According to DFT (PBEsol), a (100) slab of WMo2 (Fmmm, #69) (6.3 Å thick film) has an electron work function of 4.1 eV.
In experiments on the (111) surface of Mo (Im-3m), the work function is 4.3 eV (single crystal, (111) face, thermionic emission). At the r2SCAN meta-GGA level, the (111) surface of Mo (Im-3m) (4.5 Å film) (remark: doubtful) shows an electron work function of 3.9 eV.
At the DFT-LDA level, a (001) slab of CdAl5 (P2/m, #10) (14.4 Å thick film) shows an electron work function of 4.2 eV.
According to DFT (PBE), a (100) film of CoAl (about 8 Å thick (on the ordered crystal's own axes), with Ga for the outermost Al) has an electron work function of 4.4 eV.
According to DFT (PBE), the (010) surface of VFeB2 (Amm2) (7.5 Å film) has an electron work function of 4.4 eV.
Measurements on Pt2Si (I4/mmm) find a work function of 5.17 eV (photoemission in ultrahigh vacuum). According to DFT (PBEsol), a (100) slab of alpha-diplatinum silicide (11.9 Å thick film) has an electron work function of 5.3 eV.
According to DFT-LDA, the (11-20) surface of Hf4C3N (R-3m) (6.6 Å film) has an electron work function of 3.6 eV.
In experiments on TiSi2 (Fddd), the work function is 3.95 eV. According to RPBE, a (100) slab of C49 titanium disilicide (Cmcm, #63) (3.5 Å thick film) has an electron work function of 4.3 eV.
At the r2SCAN meta-GGA level, a (100) slab of AgInSe2 (silver indium diselenide) (P4/nmm, #129) (5.9 Å thick film) shows an electron work function of 4.9 eV.
At the DFT (PBEsol) level, the (100) surface of Sc4AlN5 (C2/m) (4.5 Å film) shows an electron work function of 3.5 eV.
In experiments on NiSi (Pnma), the work function is 4.82 eV. According to DFT-LDA, a (001) slab of B20 nickel monosilicide (6.8 Å thick film) has an electron work function of 4.7 eV.
According to WC, the (001) surface of W2MoSi6 (C222) (6.6 Å film) has an electron work function of 4.3 eV.
At the DFT (PBE) level, a (100) slab of Au3In (Pmmn, #59) (9.4 Å thick film) shows an electron work function of 4.7 eV.
At the r2SCAN meta-GGA level, a (110) slab of GdScSi2 (Amm2, #38) (8.4 Å thick film) shows an electron work function of 3.6 eV.
At the DFT-LDA level, a (100) slab of Nb2MoN3 (Cmcm, #63) (8.8 Å thick film) shows an electron work function of 4.2 eV.
In the lab, Cs (Im-3m) shows a work function of 2.14 eV (thermionic). According to DFT (PBEsol), a (0001) slab of hcp caesium (13.2 Å thick film) has an electron work function of 2.1 eV.
According to DFT (PBEsol), a (100) slab of BaCu2As2 (I4/mmm, #139) (10.5 Å thick film) has an electron work function of 3.9 eV.
According to WC, a (010) slab of CoCuGeSi (Pmn2_1, #31) (11.3 Å thick film) has an electron work function of 4.8 eV.
At the r2SCAN+SOC level, a (010) slab of PtNiSi2 (Pmc2_1, #26) (11.7 Å thick film) shows an electron work function of 4.7 eV.
According to DFT (PBEsol), a (110) slab of full-Heusler LiIrGa2 (10.6 Å thick film) has an electron work function of 4.4 eV.
At the r2SCAN meta-GGA level, a (001) film of PdSi (about 12 Å thick, with Ge for the outermost Si) shows an electron work function of 4.6 eV.
At the rSCAN level, a (11-20) slab of AgIn (P3m1, #156) (4.7 Å thick film) shows an electron work function of 4.3 eV.
According to r2SCAN meta-GGA, a 2D sheet of PdTaNbSe6 (Cm, #8) (N = 2 layers) has an electron work function of 5.3 eV.
At the DFT (PBEsol) level, the (100) surface of LaNi2Ge2 (I4/mmm) (4.2 Å film) shows an electron work function of 3.9 eV.